Task: estimate the r2SCAN result for Pt₂CuAu in I4/mmm (remark: doubtful: two programs disagree under PBEsol).
Answer: c-axis length 7.933 Å

Task: estimate the r2SCAN result for La₆Cu₂SiGeSe₁₄ in P3 (-2.4% strain applied along the [11̄00] axis).
Answer: c-axis length 6.229 Å, mass per unit volume 5.860 g/cm3, mean nearest-neighbour distance 2.491 Å, shortest Ge–neighbor distance in the first coordination shell 2.330 Å, longest Ge bond length in the first coordination shell 2.375 Å and mean transverse normal strain 0.731 %

Task: estimate the r2SCAN+D3(BJ) result for SiAsH in R3m (remark: doubtful: two programs disagree under rev-vdW-DF2).
Answer: c-axis length 14.87 Å

As measured, unstrained KNbO3 (distorted perovskite, Amm2) has a density of 4.62 g/cm³.
Q: What does r2SCAN give for rhombohedral KNbO3 in R3m (-0.5% biaxial strain in the (10-10) plane)?
A: The c-axis length is 6.948 Å, the mass per unit volume is 4.607 g/cm3, the mean nearest-neighbour distance is 2.064 Å, the shortest O–neighbor distance in the first coordination shell is 1.879 Å, the longest O bond length in the first coordination shell is 2.175 Å and the lattice strain perpendicular to the (101̄0) planes is 0.746 %.

Task: estimate the r2SCAN result for Nb2WO8 in Cm (remark: doubtful: two programs disagree under PBEsol).
Answer: c-axis length 3.964 Å

As measured, unstrained MnGaGe (P4/nmm) has a = 3.966, c = 5.885 Å.
Q: What does r2SCAN give for MnGaGe in P4/nmm (-2.4% (100) biaxial strain)?
A: The c-axis length is 5.754 Å, the mass per unit volume is 7.148 g/cm3, the mean nearest-neighbour distance is 2.473 Å, the shortest Ga–neighbor distance in the first coordination shell is 2.440 Å, the longest Ga bond length in the first coordination shell is 2.825 Å and the lattice strain perpendicular to the (100) planes is 1.331 %.

Task: estimate the rVV10 result for ZnN₂F₂ in C2/m (under 1 GPa) (remark: doubtful).
Answer: c-axis length 7.605 Å and volume change -3.914 %

Task: estimate the r2SCAN result for AgSc₂AsSe₂ in I4̄m2 (+1% strain applied along the [100] axis).
Answer: c-axis length 17.72 Å, mass per unit volume 4.287 g/cm3, mean nearest-neighbour distance 2.601 Å, shortest As–neighbor distance in the first coordination shell 2.638 Å, longest As bond length in the first coordination shell 2.641 Å and mean transverse normal strain -0.449 %

Task: estimate the r2SCAN result for Rb₂KTeH in P4/mmm (+2% strain applied along the [100] axis).
Answer: c-axis length 5.428 Å, mass per unit volume 3.283 g/cm3, mean nearest-neighbour distance 2.986 Å, shortest H–neighbor distance in the first coordination shell 2.714 Å, longest H bond length in the first coordination shell 2.838 Å and mean transverse normal strain -0.248 %

Task: estimate the r2SCAN result for Sc₃CuIn₂ in P4/mmm (remark: doubtful: two programs disagree under PBEsol).
Answer: c-axis length 11.32 Å

Task: estimate the HSE06 result for ScAuO₂ in P6₃/mmc (remark: doubtful: two programs disagree under PBEsol).
Answer: c-axis length 12.10 Å and mean nearest-neighbour distance 2.058 Å

Task: estimate the HSE06 result for Mg₆SeTe₅ in R3 (+2% (101̄0) biaxial strain).
Answer: c-axis length 22.45 Å, mass per unit volume 3.607 g/cm3, mean nearest-neighbour distance 2.727 Å, shortest Te–neighbor distance in the first coordination shell 2.785 Å, longest Te bond length in the first coordination shell 2.842 Å and lattice strain perpendicular to the (101̄0) planes -1.817 %